GGA-PBEsol predicts that B2AsSb (P-4m2) has a lattice constant a of 3.530 Å, a lattice constant c of 5.013 Å, a density of 5.805 g/cm³ and a mean distance to the nearest neighbour of 2.137 Å.
GGA-PBEsol predicts that AlNbC2 (R-3m) has a lattice constant a of 3.104 Å, a lattice constant c of 14.86 Å, a density of 5.779 g/cm³ and a mean distance to the nearest neighbour of 2.172 Å.
GGA-PBEsol predicts that NiB (Cmcm) (+3% biaxial strain in the (001) plane) has a lattice constant a of 2.981 Å, a lattice constant b of 7.521 Å, a lattice constant c of 2.885 Å, a density of 7.137 g/cm³, a mean distance to the nearest neighbour of 1.958 Å and a shortest distance from Ni to its first shell of neighbours of 2.140 Å. As measured, NiB (oC8, Cmcm) has a = 2.93 Å (on the paper's own axes). As measured, unstrained NiB (orthorhombic, Cmcm) has a density of 7.17 g/cm³ (theoretical density from lattice).
GGA-PBEsol gives 3R-ScCuO₂ a lattice constant a of 3.207 Å, a lattice constant c of 16.98 Å, a density of 4.627 g/cm³, a mean distance to the nearest neighbour of 1.890 Å, a shortest distance from Cu to its first shell of neighbours of 1.817 Å and a longest distance from Cu to its first shell of neighbours of 1.817 Å. Experimentally, it has a = 3.22, c = 17.1 Å (3-layer polytype, powder).
GGA-PBEsol predicts that BaMg₂Sb₂ (P-3m1) has a lattice constant a of 4.761 Å, a lattice constant c of 8.060 Å, a density of 4.508 g/cm³ and a mean distance to the nearest neighbour of 3.008 Å. In the lab, it shows a = 4.77, c = 8.1 Å (Al2CaSi2 type, X-ray diffraction) and a density of 4.47 g/cm³ (Al2CaSi2 type, X-ray density).
GGA-PBEsol predicts that breithauptite (NiSb) (at 20 GPa) has a lattice constant a of 3.769 Å, a lattice constant c of 4.871 Å, a density of 9.999 g/cm³, a mean distance to the nearest neighbour of 2.465 Å, a shortest distance from Sb to its first shell of neighbours of 2.494 Å and a longest distance from Sb to its first shell of neighbours of 2.494 Å. Experiment gives NiSb (NiAs type, P63/mmc) at ambient pressure a = 3.95 Å. Experiment gives NiSb (hexagonal, P63/mmc) at ambient pressure a density of 8.74 g/cm³ (298 K).
GGA-PBEsol predicts that fcc Ca (Fm-3m) (+2% biaxial strain in the (111) plane) has a lattice constant a of 5.508 Å, a density of 1.594 g/cm³, a mean distance to the nearest neighbour of 3.854 Å, a shortest distance from Ca to its first shell of neighbours of 3.854 Å, a longest distance from Ca to its first shell of neighbours of 3.935 Å and a strain normal to the (111) plane of -1.152 %. Experimentally, unstrained Ca (fc cubic, Fm-3m) has a density of 1.55 g/cm³ (293 K). Experimentally, unstrained Ca (fcc, Fm-3m) has a = 5.582 Å.
r²SCAN gives KO₃Br (R3m) (at 4.5 GPa) a lattice constant a of 5.788 Å, a lattice constant c of 7.627 Å, a density of 3.759 g/cm³, a mean distance to the nearest neighbour of 1.904 Å, a shortest distance from K to its first shell of neighbours of 2.836 Å and a longest distance from K to its first shell of neighbours of 2.923 Å. When KO3Br (G0_7 type, R3m) at ambient pressure is measured, a = 6.02, c = 8.16 Å. When KO3Br (hexagonal, R3m) at ambient pressure is measured, the density is 3.27 g/cm³ (298 K).
GGA-PBEsol predicts that Ba (Im-3m) (+2.4% uniaxial strain along [111]) has a lattice constant a of 4.916 Å, a density of 3.841 g/cm³, a mean distance to the nearest neighbour of 4.233 Å, a shortest distance from Ba to its first shell of neighbours of 4.233 Å, a longest distance from Ba to its first shell of neighbours of 4.329 Å and a mean transverse strain of -0.166 %. As measured, unstrained Ba (Im-3m) has a density of 3.61 g/cm³ (293 K). As measured, unstrained Ba (bcc, Im-3m) has a = 5.02 Å.
GGA-PBEsol gives BaAlGeH (P3m1) (+1.6% uniaxial strain along [0001]) a lattice constant a of 4.319 Å, a lattice constant c of 5.184 Å, a density of 4.717 g/cm³, a mean distance to the nearest neighbour of 2.150 Å, a shortest distance from H to its first shell of neighbours of 1.745 Å and a longest distance from H to its first shell of neighbours of 1.745 Å. Experiment gives unstrained BaAlGeH (P3m1) a = 4.345, c = 5.216 Å (300 K, diffraction).
r²SCAN predicts that HfZrTiN₃ (I4mm) has a lattice constant a of 3.159 Å, a lattice constant c of 13.46 Å, a density of 8.891 g/cm³ and a mean distance to the nearest neighbour of 2.186 Å.
GGA-PBEsol gives antifluorite K₂Te (at 1.5 GPa) a lattice constant a of 7.851 Å, a density of 2.824 g/cm³, a mean distance to the nearest neighbour of 3.400 Å, a shortest distance from Te to its first shell of neighbours of 3.400 Å, a longest distance from Te to its first shell of neighbours of 3.400 Å and a change in volume of -8.220 %. Measurements on K2Te (antifluorite, Fm-3m) at ambient pressure find a = 8.152 Å. Measurements on K2Te (fluorite, Fm-3m) at ambient pressure find a density of 2.52 g/cm³ (pycnometric).
GGA-PBEsol predicts that wurtzite BeO (P63mc) has a lattice constant a of 2.696 Å, a lattice constant c of 4.378 Å, a density of 3.014 g/cm³, a mean distance to the nearest neighbour of 1.646 Å and a shortest distance from Be to another atom of 1.646 Å. When it is measured, a = 2.698, c = 4.377 Å (alpha, 298 K) and the density is 3 g/cm³ (alpha, hexagonal).
GGA-PBEsol gives AuCd-type MoPt a lattice constant a of 4.454 Å, a lattice constant b of 2.719 Å, a lattice constant c of 4.913 Å, a density of 16.24 g/cm³, a mean distance to the nearest neighbour of 2.719 Å and a shortest distance from Pt to its first shell of neighbours of 2.719 Å. In experiments on it, a = 4.475, b = 2.729, c = 4.914 Å (on the paper's own axes). In experiments on MoPt (phase not stated), the density is 15.7 g/cm³ (approximate).
GGA-PBEsol predicts that 3R-CuInO₂ (at 3 GPa) has a lattice constant a of 3.262 Å, a lattice constant c of 17.24 Å, a density of 6.593 g/cm³, a mean distance to the nearest neighbour of 1.901 Å, a shortest distance from In to its first shell of neighbours of 2.161 Å and a longest distance from In to its first shell of neighbours of 2.161 Å. In the lab, CuInO2 (3-layer polytype, R-3m) at ambient pressure shows a = 3.29, c = 17.39 Å (powder).
GGA-PBEsol gives ZnAl₂O₄ spinel (at 6 GPa) a lattice constant a of 8.024 Å, a density of 4.715 g/cm³, a mean distance to the nearest neighbour of 1.906 Å, a shortest distance from Al to its first shell of neighbours of 1.902 Å, a longest distance from Al to its first shell of neighbours of 1.902 Å and a change in volume of -2.741 %. When ZnAl2O4 (gahnite, spinel, Fd-3m) at ambient pressure is measured, a = 8.085 Å (299 K, X-ray diffraction). When ZnAl2O4 (spinel, Fd-3m) at ambient pressure is measured, the density is 4.58 g/cm³ (specific gravity).